{"compound": "SnBiO₂I", "space_group": "No. 107", "method": "r²SCAN+rVV10", "density [g/cm³]": 7.393, "mean distance to the nearest neighbour [Å]": 2.519, "lattice constant a [Å]": 3.951, "lattice constant c [Å]": 14.00, "mean distance from the I site to its 21 nearest neighbours [Å]": 3.879}
{"compound": "HfMo", "space_group": "No. 67", "method": "r2SCAN", "density [g/cm³]": 12.30, "mean distance to the nearest neighbour [Å]": 2.687, "lattice constant a [Å]": 3.250, "lattice constant b [Å]": 4.911, "lattice constant c [Å]": 9.285, "mean distance from the Hf site to its 14 nearest neighbours [Å]": 3.162}
{"compound": "ordered Ga₂S₂Te₀.₅Se₀.₅", "space_group": "No. 44", "method": "r2SCAN", "density [g/cm³]": 4.008, "lattice constant a [Å]": 6.920, "lattice constant b [Å]": 7.110, "lattice constant c [Å]": 10.33, "mean distance from Te to its 2 nearest neighbours [Å]": 2.555, "mean distance from Se to its 2 nearest neighbours [Å]": 2.359}
{"compound": "RbK₂Cu₃P₂", "space_group": "No. 166", "method": "r2SCAN", "density [g/cm³]": 3.651, "mean distance to the nearest neighbour [Å]": 2.679, "lattice constant a [Å]": 5.707, "lattice constant c [Å]": 20.14, "mean distance from P to its 3 nearest neighbours [Å]": 2.235}
{"compound": "Nb3S3SeTe2", "space_group": "Cm", "method": "r²SCAN+D3(BJ)", "density [g/cm³]": 5.775, "mean distance to the nearest neighbour [Å]": 2.551, "lattice constant a [Å]": 5.970, "lattice constant b [Å]": 10.33, "lattice constant c [Å]": 6.821, "β of the conventional cell [°]": 104.2}
{"compound": "BaRuCuGe₂", "space_group": "No. 119", "method": "r2SCAN", "density [g/cm³]": 6.943, "mean distance to the nearest neighbour [Å]": 2.629, "lattice constant a [Å]": 4.027, "lattice constant c [Å]": 13.19, "mean distance from the Cu site to its 4 nearest neighbours [Å]": 2.424}
{"compound": "Na₃ScP₂O₈", "space_group": "No. 12", "method": "r2SCAN", "density [g/cm³]": 3.063, "mean distance to the nearest neighbour [Å]": 1.730, "lattice constant a [Å]": 8.643, "lattice constant b [Å]": 5.449, "lattice constant c [Å]": 6.996, "β of the conventional cell [°]": 90.63}
{"compound": "Ir2CuAl6", "space_group": "P-3m1", "method": "r2SCAN", "density [g/cm³]": 6.829, "mean distance to the nearest neighbour [Å]": 2.514, "lattice constant a [Å]": 4.101, "lattice constant c [Å]": 10.18, "mean distance from the Ir site to its 8 nearest neighbours [Å]": 2.526}
{"compound": "Ba₂BiSbO₆", "space_group": "No. 148", "experiment": "a = 6.057, c = 14.781 Å (diffraction)", "method": "HSE06", "density [g/cm³]": 7.457, "mean distance to the nearest neighbour [Å]": 2.179, "lattice constant a [Å]": 6.066, "lattice constant c [Å]": 14.70, "mean distance from Bi to its 6 nearest neighbours [Å]": 2.318, "mean distance from Sb to its 6 nearest neighbours [Å]": 1.996}
{"compound": "CdZr2Al", "space_group": "P4/mmm", "method": "r2SCAN", "density [g/cm³]": 6.605, "mean distance to the nearest neighbour [Å]": 2.959, "lattice constant a [Å]": 3.010, "lattice constant c [Å]": 8.932, "mean distance from the Cd site to its 12 nearest neighbours [Å]": 3.160}
{"compound": "MgLa₂FeS₆", "space_group": "No. 148", "method": "PBEsol", "density [g/cm³]": 4.659, "mean distance to the nearest neighbour [Å]": 2.408, "lattice constant a [Å]": 6.825, "lattice constant c [Å]": 14.59, "mean distance from the S site to its 2 nearest neighbours [Å]": 2.389}
{"compound": "TaNbCu₃In₃", "space_group": "No. 99", "method": "r2SCAN", "density [g/cm³]": 9.813, "mean distance to the nearest neighbour [Å]": 2.663, "lattice constant a [Å]": 4.100, "lattice constant c [Å]": 8.144, "mean distance from the In site to its 12 nearest neighbours [Å]": 3.039}
{"compound": "Sc₂GaCu₃O₆", "space_group": "No. 12", "method": "r2SCAN", "density [g/cm³]": 5.055, "mean distance to the nearest neighbour [Å]": 1.898, "lattice constant a [Å]": 5.446, "lattice constant b [Å]": 9.434, "lattice constant c [Å]": 5.993, "β of the conventional cell [°]": 107.8}
{"compound": "LiYCl₄", "space_group": "No. 12", "method": "HSE06+D3", "density [g/cm³]": 2.550, "mean distance to the nearest neighbour [Å]": 2.610, "lattice constant a [Å]": 13.72, "lattice constant b [Å]": 3.912, "lattice constant c [Å]": 6.603, "β of the conventional cell [°]": 119.1}
{"compound": "Al2TeSBr2", "space_group": "P-1", "method": "HSE06+D3", "density [g/cm³]": 3.295, "mean distance to the nearest neighbour [Å]": 2.323, "lattice constant a [Å]": 8.075, "lattice constant b [Å]": 7.798, "lattice constant c [Å]": 7.719, "mean distance from Te to its 3 nearest neighbours [Å]": 2.649}
{"compound": "B3 BeS", "system": "+1.5% biaxial strain in the (001) plane", "experiment": "unstrained BeS (ZnS type, F-43m): density 2.36 g/cm³", "method": "r2SCAN", "density [g/cm³]": 2.317, "mean distance to the nearest neighbour [Å]": 2.123, "shortest distance from Be to its first shell of neighbours [Å]": 2.123, "longest distance from Be to its first shell of neighbours [Å]": 2.123, "strain normal to the (001) plane [%]": -1.201}